DFT results

w-BN (P6$_3$mc) | HSE06 | calculated direct gap E$_g$,dir: 9.982 eV [measured: BN (hexagonal layered, P63/mmc): smallest direct gap 6.36 eV (film, 300 K, photocurrent excitation spectroscopy)]
MgCdO$_2$ (P3m1) | HSEsol | calculated direct gap E$_g$,dir: 2.154 eV
WMoS$_2$Se$_2$ (P-6m2), +0.5% [1-100] uniaxial strain | HSE06@PBE | calculated direct gap E$_g$,dir: 1.070 eV [measured: WMoS2Se2 (alloy, P63/mmc): optical gap 1.74 eV (nanostructure, UV-Vis absorbance)]
Pb$_2$AlTaO$_6$ (P4/mmm), ε$_{biax}$ = +1% in the (001) plane | GW (G₀W₀@PBE) | calculated direct gap E$_g$,dir: 2.674 eV
YInN2 (C2/m) | HSE06@PBE | calculated direct gap E$_g$,dir: 1.451 eV
Sn$_2$S$_3$Te (C2), at 1.5 GPa | B3PW91 | calculated direct gap E$_g$,dir: 2.450 eV
ScIn$_3$O$_6$ (R3), -1% [11-20] uniaxial strain | LDA | calculated direct gap E$_g$,dir: 2.400 eV
Ge9Si7 (Pm), +2.4% biaxial strain in the (100) plane | GFN1-xTB (tight binding) (remark: doubtful: the gap is so narrow that the bands may be crossed or inverted) | calculated direct gap E$_g$,dir: 0.085 eV
TiSiC$_2$ (P6$_3$mc) | r²SCAN | calculated direct gap E$_g$,dir: 1.282 eV
In2Ga2SSe3 (P3m1), -1% uniaxial strain along [11-20] | PBE+D3(BJ) | calculated direct gap E$_g$,dir: 0.501 eV
cristobalite-type BPO4 (I-4) | HSE06@PBE | calculated direct gap E$_g$,dir: 9.627 eV
BiSb3Te6 (R3m) | PBE+D3(BJ) (remark: doubtful: the gap is so narrow that the bands may be crossed or inverted) | calculated direct gap E$_g$,dir: 0.022 eV [measured: BiSb3Te6 (alloy, R-3m): band gap 0.17 eV (FTIR absorption edge)]
TiO2(B) (C2/m) | PBEsol | calculated direct gap E$_g$,dir: 2.959 eV [measured: TiO2 (anatase, I41/amd): smallest direct gap 3.5 eV]
MgI$_2$O$_6$ (P2$_1$) | HSE06@PBE | calculated direct gap E$_g$,dir: 4.878 eV
Na2TaNbO6 (R3) | HSE06@PBE | calculated direct gap E$_g$,dir: 4.613 eV
WMoO6 (P4mm), +2% biaxial strain in the (001) plane, other dimensions held | HSE06@PBE | calculated direct gap E$_g$,dir: 1.764 eV